Benchmark for α-Ti6Sn5

Volume: calculated: r2SCAN meta-GGA 19.55 Å³/atom | expt.: 20.18 Å³/atom (diffraction)